Calculated properties

crystal	symmetry	case	lab value	functional	remark	result
MnCu₂Al	Fm3̄m	on the lattice of MnNi2Al	-	PBEsol+DMFT	-	maximum PM-phase persistent d-shell moment 3.138 μB; largest unscreened (instantaneous) d-shell local moment 3.352 μB
calcium dioxide	C2/c	-4.5% biaxial strain in the (001) plane	-	PBEsol	-	mean atomic volume 11.5 Å³/atom
InAl₅P₃Sb₃	P3m1	-	-	HSE06	-	calculated band gap 0.29 eV
TiP-type zirconium monoarsenide	-	+3.6% shear strain between [11-20] and [0001]	unstrained ZrAs (P63/mmc): band gap = 0 eV (metallic, no gap)	HSE12	-	calculated band gap 0.00 eV
KNaTeBr₆	P312	+0.5% uniaxial strain along [11-20]	-	PET-OMat-S (machine-learned potential)	-	total energy per atom referenced to zero strain 0.030 meV atom⁻¹; stress along the uniaxial loading direction (positive for tension) 0.048 GPa
BaAg₂Ga₂	I4/mmm	-	-	r2SCAN-L	-	D(E) averaged from about 0.2 eV below to about 0.2 eV above EF 0.533 states/eV per atom
CsRbSbF₅	Amm2	-	-	LDA	doubtful: it includes the strain energy of another functional's geometry	formation energy per atom -2.81 eV/atom
Nb₅WSn₂	P4̄m2	-	-	PET-OMAD-S (machine-learned potential)	-	formation energy per atom -0.14 eV/atom
WRuCo₂	P4/mmm	-	-	BEEF-vdW	-	bulk modulus B0 276 GPa
TiCuIn	P6₃mc	on the lattice of HfCuIn	-	r2SCAN+SOC	-	D(E) averaged from about 0.2 eV below to about 0.2 eV above EF 0.395 states/eV per atom
RbZnSb	P63/mmc	-	-	PBEsol	-	wavenumber of the lowest-lying optical phonon at the Brillouin zone centre (negative if imaginary) 37.11 cm⁻¹
ordered Sn₀.₁Ge₀.₁Si₀.₈	R3m	-	-	PBEsol	-	mean atomic volume 21.5 Å³/atom
Sc₂GeTe	P6₃/mmc	+3.6% uniaxial strain along [11-20]	-	r2SCAN	-	unit-cell edge length a 4.030 Å; lattice parameter c 13.25 Å; crystallographic density Dx 5.059 g/cm^3; mean distance to the closest neighbouring atom 2.791 Å; shortest center-to-vertex distance in the Sc coordination polyhedron 2.724 Å; longest center-to-vertex distance in the Sc coordination polyhedron 3.029 Å
ZrPb₂S₅Se	P3m1	-	-	HSE06+D3(BJ)	-	calculated band gap 0.69 eV
Ir₂Ni	P3̄m1	+2% uniaxial strain along [11-20]	-	MACE-MPA-0 (machine-learned potential)	-	wavenumber of the lowest-lying optical phonon at the Brillouin zone centre (negative if imaginary) 86.98 cm⁻¹
normal spinel dimagnesium titanate	-	-	-	PBEsol	-	highest Γ-point phonon frequency of the simulation cell 766.5 cm⁻¹